{"formula": "Sc2VS4Cl2", "sg": "I4/mmm, tetragonal", "xc": "DFT (PBE)", "largest on-site spin moment [μ_B]": 1.126}
{"formula": "SnSe2", "sg": "Pa-3", "xc": "revPBE+D3(BJ)", "average volume per atom [Å3/atom]": 24.4, "expt.": "SnSe2 (P-3m1): volume = 25.74 Å³/atom (diffraction)"}
{"formula": "TiMo", "sg": "R-3m, rhombohedral", "case": "under 6 GPa pressure", "xc": "DFT (r2SCAN)", "near-Fermi-level density of states (DOS, window half-width ≈ 0.2 eV) [states/eV per atom]": 1.090, "⟨v_F⟩ [10⁵ m/s]": 4.502}
{"formula": "Rb5Ag3", "sg": "P3m1, trigonal", "xc": "DFT (PBEsol)", "near-Fermi-level density of states (DOS, window half-width ≈ 0.2 eV) [states/eV per atom]": 0.534}
{"formula": "CdCl2", "sg": "R-3m", "case": "+2% biaxial strain in the (0001) plane, other dimensions held", "xc": "PBE+D3(BJ)", "static relative permittivity": 7.3}
{"formula": "Sc2GeSiO7", "sg": "Cm, monoclinic", "xc": "DFT (PBE)", "calculated smallest valence-to-conduction band gap at the same k-point [eV]": 4.482}
{"formula": "AlLuO3", "sg": "P3m1, trigonal", "xc": "DFT (PBE)", "average volume per atom [Å3/atom]": 12.1}
{"formula": "VWO5", "sg": "I4mm, tetragonal", "case": "under 4.5 GPa pressure", "xc": "DFT (PBEsol)", "lattice parameter a [Å]": 5.070, "unit-cell parameter c [Å]": 8.704, "crystal density [g/cm3]": 4.673, "mean nearest-neighbour (NN) spacing [Å]": 1.794, "smallest first-neighbour distance of vanadium [Å]": 1.759, "longest V–neighbour distance in the first coordination sphere [Å]": 1.809}
{"formula": "ScInN2", "sg": "R-3m, rhombohedral", "case": "-2.4% biaxial strain in (0001), no Poisson relaxation", "xc": "DFT (r2SCAN)", "ε_∞ (isotropic average)": 7.833}
{"formula": "SrAl2ZrO6", "sg": "P4/mmm, tetragonal", "xc": "SCAN", "heat of formation [eV/atom]": -3.33}
{"formula": "Zr3Si3N8", "sg": "R3, rhombohedral", "xc": "PET-MAD-S 1.6 (machine-learned potential)", "G_Hill [GPa]": 85.51, "Hill Young's modulus E_H [GPa]": 219.2, "elastic stiffness c11 [GPa]": 281.2, "elastic stiffness c12 [GPa]": 107.8, "elastic stiffness c13 [GPa]": 90.66, "elastic stiffness c33 [GPa]": 371.2}
{"formula": "GeSiO4", "sg": "Cmmm, orthorhombic", "case": "under uniaxial strain of +2% in the [010] direction", "xc": "GW (G0W0 from PBEsol)", "calculated smallest valence-to-conduction band gap at the same k-point [eV]": 4.875}